{"formula": "(021)-oriented O1 Sc2 Zr1 surface", "sg": "Cmmm", "xc": "r2SCAN meta-GGA", "surface formation energy [J m-2]": 1.42}
{"formula": "thiospinel CuTi2S4", "sg": "Fd-3m", "xc": "r2SCAN meta-GGA", "bulk elastic modulus [GPa]": 100}
{"formula": "Al2 Ta1 Ti1", "sg": "I4/mmm", "xc": "r2SCAN meta-GGA", "magnetic moment [μ_B/atom]": 0.00}
{"formula": "Cs1 Cu2 Sb1", "sg": "C2/m", "xc": "r²SCAN+rVV10", "remark": "the magnetic order is undecided", "magnetic moment [μ_B/atom]": 0.06}
{"formula": "SrCu2Al", "sg": "R-3m", "case": "(10-17) surface", "xc": "r2SCAN meta-GGA", "work function [eV]": 3.21}
{"formula": "Y7ThB16", "sg": "P6/mmm", "xc": "DFT-LDA", "rigidity modulus [GPa]": 151, "Young's modulus E [GPa]": 350}
{"formula": "orthorhombic BaCeO3", "sg": "Pnma", "measured": "optical gap = 3.1 eV (powder, onset of absorption edge, air-annealed, optical transmission)", "xc": "r2SCAN meta-GGA", "calculated direct band gap [eV]": 2.51}
{"formula": "thoreaulite (SnTa2O6)", "xc": "r²SCAN+rVV10", "rigidity modulus [GPa]": 74, "Young's modulus E [GPa]": 185}
{"formula": "(10-10)-oriented Cu2 Ni9 Ru1 surface", "sg": "P-3m1", "xc": "r2SCAN meta-GGA", "work function [eV]": 4.63}
{"formula": "Ba1 Cu2 La2 O7", "sg": "I4/mmm", "xc": "r2SCAN meta-GGA", "magnetic moment [μ_B/atom]": 0.00}
{"formula": "Zr2Ir6B", "sg": "Fm-3m", "case": "(311) surface", "xc": "r2SCAN meta-GGA", "work function [eV]": 4.56}
{"formula": "Ba3Ge4Se", "sg": "Pnma", "xc": "r2SCAN meta-GGA", "enthalpy of formation [eV atom⁻¹]": -1.07}
{"formula": "Be1 Sb2 Sr2", "sg": "Pmmn", "xc": "r²SCAN+rVV10", "remark": "another defect is cheaper", "lowest E_f (antisite pair) [eV]": 3.32}
{"formula": "Mo4 O11", "sg": "R-3m", "measured": "Mo4 O11 (Pna21): volume = 15.03 Å³/atom (diffraction)", "xc": "r²SCAN+rVV10", "volume [A^3/atom]": 14.8}
{"formula": "Cu7 Mg1 V6", "sg": "C2/m", "xc": "r2SCAN meta-GGA", "volume [A^3/atom]": 12.9}
{"formula": "Al2 C3 Mg1 Si1", "sg": "Pmn21", "xc": "r2SCAN meta-GGA", "volume [A^3/atom]": 11.0}
{"formula": "Pt6Cu5As", "sg": "Immm", "case": "(100) surface", "xc": "r2SCAN meta-GGA", "work function [eV]": 5.05}
{"formula": "O3 Sb1 Tl1", "sg": "R3m", "xc": "QSGW with the vertex", "quasiparticle band gap from QSGW including vertex corrections [eV]": 2.92, "vertex-corrected QSGW direct band gap [eV]": 3.37}
{"formula": "(010)-oriented Nb1 O6 Sr2 Y1 surface", "sg": "P21/c", "xc": "r2SCAN meta-GGA", "surface formation energy [J m-2]": 1.20}
{"formula": "Ba3 O7 Ti2", "sg": "I4/mmm", "xc": "r2SCAN meta-GGA", "magnetic moment [μ_B/atom]": 0.00}
{"formula": "In2 P2 S5 Se3", "sg": "P21", "xc": "an optimally tuned hybrid with spin-orbit coupling", "calculated bandgap [eV]": 3.37}
{"formula": "N20 Na5 Ta12", "sg": "C2/m", "xc": "r2SCAN meta-GGA", "rigidity modulus [GPa]": 92, "Young's modulus E [GPa]": 229}
{"formula": "Nb5 Te4", "sg": "I4/m", "xc": "r2SCAN meta-GGA", "magnetic moment [μ_B/atom]": 0.00}
{"formula": "Ni2 Sc3 Zr3", "sg": "Cm", "xc": "r2SCAN meta-GGA", "crystal density [g/cm^3]": 5.44, "decomposition energy (negative if stable) [meV/atom]": 50, "energy of cohesion [eV atom⁻¹]": 5.03, "DOS(EF) [per eV per atom]": 1.11}